With GGA-PBEsol, we obtain for γ-WO3 (-1% biaxial strain in the (001) plane) a distance from O to its farthest first-shell neighbor of 2.011 angstrom and an out-of-plane strain ε⊥ for the (001) orientation of 0.557 %. Calculations on B3PAs2 (space group Imm2, No. 44) (+2.4% biaxial strain in the (100) plane, other dimensions held) with HSE06@PBE yield a calculated Eg of 1.7 eV. Calculations on Hf2VN3 (space group P21/m, No. 11) (no spin) with revTPSS (remark: doubtful: it includes the strain energy of another functional's geometry) yield an energy difference E − EFM (reference initialized as FM) of 62.71 meV per V atom. With vdW-DF-cx, we obtain for CdI2-type PtSe2 (at 2 GPa) a mean atomic volume of 20 Å3/atom. In the lab, PtSe2 (P-3m1) at ambient pressure shows a volume of 20.18 Å³/atom (diffraction). Calculations on Fe7CoPtNi5 (space group P4mm, No. 99) with GGA-PBEsol yield a ρ_calc of 9.918 g/cm3, an average nearest-neighbour interatomic distance of 2.479 angstrom, a unit-cell parameter a of 2.534 angstrom, a lattice constant c of 24.48 angstrom and a ⟨dNN⟩ (Pt site, 12-fold coordination) of 2.618 angstrom. With GGA-PBE, we obtain for TaWCo6 (space group P-6m2, No. 187) (-1% biaxial strain in the (10-10) plane) (remark: doubtful) a density of electronic states g(E) within roughly 0.2 eV on either side of the Fermi level of 0.886 states/eV per atom and a max. atomic spin moment ms of 0.329 μB. With LDA, we obtain for ordered Ga0.75Al0.25P0.75Sb0.25 (space group Pmm2, No. 25) (on the lattice of Ga3AlAs3Sb) (remark: doubtful: the gap is so narrow that the bands may be inverted) a hole conductivity effective mass (directional harmonic mean) of 0.089 m0. Calculations on Pt3Hg3Mg2 (space group Pm, No. 6) with PET-OMat-S (machine-learned potential) (remark: without LO-TO splitting) yield a highest Γ-point phonon frequency of 298 cm⁻¹. Calculations on 1T-HfS2 (space group P-3m1, No. 164) with PBE+D3(BJ) yield a mean atomic volume of 22 Å3/atom. With vdW-DF-cx, we obtain for InGaSe2 (space group P63mc) a hole conductivity effective mass (directional harmonic mean) of 0.143 m0. With HSEsol, we obtain for hexagonal BaTiO3 a calculated minimum vertical band gap of 3.283 eV. Experiment gives BaTiO3 (P4mm) a smallest direct gap of 3.05 eV (298 K, optical absorption). Calculations on BiSb (space group Fm-3m, No. 225) with PET-OMAD-S (machine-learned potential) yield a ΔHf of 0.0 eV/atom. With EAM (force field), we obtain for Fe4Co (space group Fmmm) (+1% biaxial strain in the (001) plane) a mean atomic volume of 12 Å3/atom. With PET-OMAD-S (machine-learned potential), we obtain for zinc-blende GaSb (space group F-43m) (+1.5% uniaxial strain along [111]) a mean atomic volume of 29 Å3/atom. With LDA, we obtain for Ni2GeSi (space group Pmn21) a density of electronic states g(E) within roughly 0.2 eV on either side of the Fermi level of 0.287 states/eV per atom. With LDA, we obtain for Mg2Cd3Zn3O8 (space group P3m1) (+1.2% uniaxial strain along [0001]) a calculated minimum vertical band gap of 0.313 eV. With PBE+D3(BJ), we obtain for BiSbTe3 (space group Cm, No. 8) a mean atomic volume of 32 Å3/atom. Calculations on alpha-PbO2-type SnO2 (space group Pbcn, No. 60) (-1.5% uniaxial strain along [100]) with HSE03 yield a calculated Eg of 2.9 eV. Experimentally, SnO2 (Pbcn) has a band gap of 3.74 eV (film, optical transmission). With PW91, we obtain for ordered Hg0.4Mg0.6S0.8Se0.2 (space group R3m, No. 160) (+2% biaxial strain in the (0001) plane) a mean atomic volume of 26 Å3/atom. With GGA-PBEsol, we obtain for YInN2 (space group P4/mmm, No. 123) (+2% biaxial strain in the (001) plane) an electronic density of states at the Fermi level N(EF) of 0.030 states/eV per atom, a strain energy of 10.06 meV atom⁻¹ and a mean in-plane normal stress in the tension-positive convention of 5.818 GPa. With GGA-PBEsol, we obtain for CuO (space group P42/mnm, No. 136) a lowest Γ-point phonon frequency excluding acoustic modes (imaginary reported as negative) of 40.73 cm⁻¹. Calculations on an isolated sheet of VHfS2Se2 with GGA-PBE (remark: doubtful) yield a net magnetic moment μ of 0.2 μB/atom. With GGA-PBE, we obtain for Cu (space group Fm-3m, No. 225) a mean atomic volume of 12 Å3/atom. As measured, Cu (Fm-3m) has a volume of 11.81 Å³/atom (diffraction). With PBE+D3(BJ), we obtain for 1T-NiTe2 (space group P-3m1, No. 164) a (ρλ)_ab of 12.15 10⁻¹⁶ Ω m² and a ρ × λ parallel to the c axis of 12.43 10⁻¹⁶ Ω m². Calculations on MgPb (space group P-6m2, No. 187) with GGA-PBEsol yield a ρ_calc of 7.440 g/cm3, an average nearest-neighbour interatomic distance of 3.231 angstrom, a unit-cell parameter a of 3.414 angstrom, a lattice constant c of 5.120 angstrom and a ⟨dNN⟩ (Mg site, 12-fold coordination) of 3.322 angstrom. Calculations on Pd4S5F3 (space group Imm2) (at 3 GPa) with GGA-PBE yield a ρ_calc of 5.394 g/cm3, an average nearest-neighbour interatomic distance of 2.224 angstrom, a smallest first-neighbour distance of sulfur of 2.270 angstrom, a distance from S to its farthest first-shell neighbor of 2.961 angstrom and a change in cell volume of -17.49 %. Calculations on ordered CuAl0.5Ga0.5O2 (space group P-3m1, No. 164) with GGA-PBE yield an effective mass of electrons of 0.53 m0. Calculations on K2BaSi4 (space group Ima2, No. 46) with PET-OMat-S (machine-learned potential) yield a ΔHf of -0.2 eV/atom. Calculations on ordered Sn0.5Ge0.5 (space group Fm-3m, No. 225) with PW91 yield a density of electronic states g(E) within roughly 0.2 eV on either side of the Fermi level of 0.557 states/eV per atom. Calculations on W2CrO9 (space group P4/mmm) with MS2 (remark: doubtful: it includes the strain energy of another functional's geometry) yield a ΔHf of -1.8 eV/atom. With LDA, we obtain for Ti3SiO4 (space group Imm2, No. 44) a density of electronic states g(E) within roughly 0.2 eV on either side of the Fermi level of 0.367 states/eV per atom. With PET-OMat-S (machine-learned potential), we obtain for TaSiC2 (space group P3m1, No. 156) (remark: without LO-TO splitting) a highest Γ-point phonon frequency of 775 cm⁻¹.